compound	symmetry	system	observed	functional	remark	result
Rb2AcYS4 (rubidium actinium yttrium sulfide)	#10	-	-	rMGGAC	-	theoretical direct band gap 3.255 eV
cubic Cs2AgBiBr6	-	under biaxial strain of +1.5% in the (001) plane	Cs2AgBiBr6 (Fm-3m): smallest direct gap 2.5 eV (film, optical absorption)	M11	-	theoretical direct band gap 7.846 eV
Ag2ZnSiO4	#7	under uniaxial strain of -1% in the [001] direction	-	DFT-HSE06	-	theoretical direct band gap 2.291 eV; elastic strain energy 0.288 meV per atom; uniaxial stress σ (positive in tension) -0.695 GPa
Ga2Al2P3Sb	#160	-	-	PBE0	-	theoretical direct band gap 1.218 eV
Si4C3Ge	#121	under uniaxial strain of -0.5% in the [110] direction	-	MN12-SX	-	theoretical direct band gap 0.998 eV
h-BN	#194	shear strain of +3% between the [1-100] and [0001] directions	BN (hexagonal (layered), P63/mmc): smallest direct gap 6.42 eV (film, 300 K, photocurrent excitation spectroscopy)	vdW-DF3-opt2	-	theoretical direct band gap 4.435 eV
MgZn5O6 (magnesium zinc oxide)	#164	+1% [0001] uniaxial strain, lateral dimensions fixed	-	DFT (LDA)	-	theoretical direct band gap 1.249 eV
InGa5P6	P3m1	-	-	DFT-r2SCAN	-	theoretical direct band gap 1.273 eV
MgPb2SSe2	#156	-	-	DFT-HSE06	-	theoretical direct band gap 1.201 eV
Sr2HfS4	I4/mmm	-	-	HLE16	-	theoretical direct band gap 1.166 eV
Al3B2As5	#44	-	-	rev-vdW-DF2	-	theoretical direct band gap 0.783 eV
ScAlPAs	#9	-	-	r2SCAN50	-	theoretical direct band gap 4.399 eV
Rb2LiSbCl6	#225	-	-	CAM-B3LYP	-	theoretical direct band gap 6.949 eV
ZrCdNAs	#166	lattice parameters set to ThCdNAs values	-	DFT-HSE06	doubtful	theoretical direct band gap 0.777 eV
B2NP	#160	under biaxial strain of +3% in the (10-10) plane	-	GFN1-xTB (tight binding)	-	theoretical direct band gap 0.606 eV
HfTiO4 (hafnium titanium oxide)	#109	+3.6% [001] uniaxial strain, lateral dimensions fixed	-	LMBJ	-	theoretical direct band gap 3.521 eV